First-principles data

La2Lu5Pd4 (I4/mmm)
functional: r2SCAN
theoretical density: 9.99 g cm⁻³
energy above the convex hull of competing phases: 35 meV atom⁻¹
E_coh per atom: 4.84 eV atom⁻¹
DOS at the Fermi level: 0.74 per eV per atom

(SF3)(BF4) (P213)
functional: rev-vdW-DF2
average volume per atom: 19.2 Å³/atom
experiment: (SF3)(BF4) (Pnma): volume 13.77 Å³/atom (diffraction)